Simulation summary

## B20 PdGa
GGA-PBEsol results
density of states within about 0.2 eV of the Fermi energy: 0.269 states/eV per atom

## tetragonal NaMg2AlS4 [I-42m, no. 121]
HSE06 results
computed electronic band gap: 4.46 eV

## MnGaGe [P4/nmm], -2.4% uniaxial strain along [100], other dimensions held
GGA-PBEsol results
density of states within about 0.2 eV of the Fermi energy: 0.575 states/eV per atom
electron spin polarization in an energy window around EF: -54.92 %
largest on-site spin moment: 1.757 μ_B
stress along the uniaxial loading direction (positive for tension): -4.620 GPa
measured: unstrained MnGaGe (Cu2Sb type, P4/nmm): ordered moment 1.66 μB (for Mn, M(I) site)

## SrBi2SnO6 [R3], at 4 GPa
r²SCAN results
remark: without LO-TO splitting
maximum zone-center phonon frequency (no LO-TO splitting): 613 1/cm

## monoclinic Sb2GeTe4 [C2/m, no. 12]
r²SCAN results
remark: doubtful: it includes the strain energy of another functional's geometry
formation enthalpy: -0.04 eV/atom
measured: Sb2GeTe4 (phase not stated): formation enthalpy -92 kJ/mol

## tetragonal ordered In0.2Ga0.4Al0.4As [I-4m2, no. 119]
r²SCAN results
formation enthalpy: -0.50 eV/atom

## cubic TiTaMnPt [F-43m, no. 216]
MACE-MPA-0 (machine-learned potential) results
lowest ω_opt(Γ) (< 0 if imaginary): 127.1 1/cm

## cotunnite-type lead bromide
GGA-PBEsol results
volume: 29.8 Å^3/atom
measured: volume 30.34 Å³/atom (diffraction)

## cubic Ba2SrSc [F-43m, no. 216]
GGA-PBEsol results
θD from the mean sound velocity: 151.2 K

## hexagonal RuGa2Al6 [P-62m, no. 189]
optB86b-vdW results
computed electronic band gap: 0.00 eV

## rhombohedral ordered In0.5Ga0.5S0.5Se0.5 [R3m, no. 160], biaxial ε∥ = -2%, (0001) plane
PBEsol+D3(BJ)+SOC results
computed electronic band gap: 0.86 eV

## rhombohedral ordered Cd0.25Hg0.75S0.75Te0.25 [R3m, no. 160]
PET-MAD-S 1.6 (machine-learned potential) results
volume: 28.2 Å^3/atom

## Zr4PdAu [P4/mmm]
HSE06 results
remark: without LO-TO splitting
maximum zone-center phonon frequency (no LO-TO splitting): 231 1/cm

## monoclinic BaSr2WO6 [C2/m, no. 12]
r²SCAN results
formation enthalpy: -2.89 eV/atom

## tetragonal CSi9 [I-4, no. 82]
LDA results
conduction-band effective mass: 0.26 m_0

## orthorhombic BeCdSe2 [Pna21, no. 33]
GGA-PBEsol results
volume: 21.7 Å^3/atom